First-principles data

## AgInAu2 (Pmm2)
HSE results
average volume per atom: 19.0 Å3/atom

## Hf2GeS4Se2 (Cm), [010] axis strained uniaxially by -1%
SevenNet-0+D3(BJ) (machine-learned potential) results
average volume per atom: 21.9 Å3/atom

## MgZrAuAg (F-43m)
r²SCAN results
average volume per atom: 18.8 Å3/atom

## InAlSe2 (C2/m)
PET-OMAD-S (machine-learned potential) results
average volume per atom: 28.3 Å3/atom

## LaCoGe (P4/nmm)
PET-OMat-S (machine-learned potential) results
remark: doubtful: it relaxed to a cell whose proportions differ from the given one's by over 8%
average volume per atom: 21.0 Å3/atom
lab value: volume 20.60 Å³/atom (diffraction)

## BeTe (F-43m), -0.75% uniaxial strain along [110]
PBEsol+D3(BJ)+SOC results
average volume per atom: 21.2 Å3/atom

## Nb4N2PAs (P-6m2)
HSE results
average volume per atom: 13.6 Å3/atom

## NaMoCl6 (R-3), [0001] axis strained uniaxially by +3%
OFR2 results
average volume per atom: 24.2 Å3/atom